trigonal LiNbO3 by rev-vdW-DF2 => formation energy -2.7 eV/atom; vs lab value: formation enthalpy = -1365.2 kJ/mol (hexagonal, 298 K)
Bi4GeTe7 [P-3m1, #164] by r²SCANh => formation energy -0.2 eV/atom; vs lab value: formation enthalpy = -191 kJ/mol
wurtzite-stannite Li2CdGeS4 by r²SCAN+rVV10 => formation energy -1.0 eV/atom
stannite-type Cu2CoSnS4 by RPBE => formation energy -0.3 eV/atom
Cd4P2I3 [Pbca, #61] by B3LYP => formation energy -0.5 eV/atom
AgVO2(IO3)2 [Pccn] by PBE+D3 => formation energy -0.9 eV/atom
Mn2SiO4 [Pnma] by BLYP => formation energy -2.1 eV/atom; vs lab value: formation enthalpy = -413.5 kcal/mol (tephroite, 298 K)
AlB2-type ErSi2 by RPBE => formation energy -0.4 eV/atom
ruthenium titanium silicide Ru2TiSi [Fm-3m, #225] by revTPSS => formation energy -1.0 eV/atom
lead oxide PbO [P4/nmm, #129] by BLYP (remark: it relaxed far from the starting structure) => formation energy -1.2 eV/atom; vs lab value: formation enthalpy = -219 kJ/mol, or -1.13 eV/atom (litharge, 298 K)
Ta5Ge3 [I4/mcm] by DFT (PBE) => formation energy -0.4 eV/atom
C14 GdRu2 by r²SCANh => formation energy -0.3 eV/atom; vs lab value: formation enthalpy = -65.1 kJ/mol (powder, direct synthesis calorimetry)